| Crystal | Space group | System | measured | Theory | Remark | Result |
|---|---|---|---|---|---|---|
| CuAu-ordered AgInSe2 | P-4m2 | +3% biaxial strain in the (110) plane, other dimensions held | unstrained AgInSe2 (I-42d): highest zone-centre phonon = 219 cm⁻¹ (single crystal, polarised far-infrared reflectivity at room temperature) | GGA-PBEsol | without LO-TO splitting | highest optical phonon frequency at Γ 191 cm^-1 |
| orthorhombic ordered NiGe0.5Si0.5 | Pmc21 | -1.2% (001) biaxial strain | - | GGA-PBEsol | - | volume per atom 12.4 Å³/atom |